Calculated properties

Compound  Symmetry  Case  Functional  Mean atomic volume [Å3/atom]  experimental value
delafossite InCuO₂  -  P = 6 GPa  PET-OMAD-S (machine-learned potential)  13  InCuO2 (R-3m) at ambient pressure: volume 13.60 Å³/atom (diffraction)
TaP  P63/mmc  -  MACE-MPA-0 (machine-learned potential)  15  -
cubic SnMg₂  -  -  LAK  27  volume 25.73 Å³/atom (diffraction)
C15 Pt₂La  Fd-3m, #227  -  PBEsol  19  volume 19.58 Å³/atom (diffraction)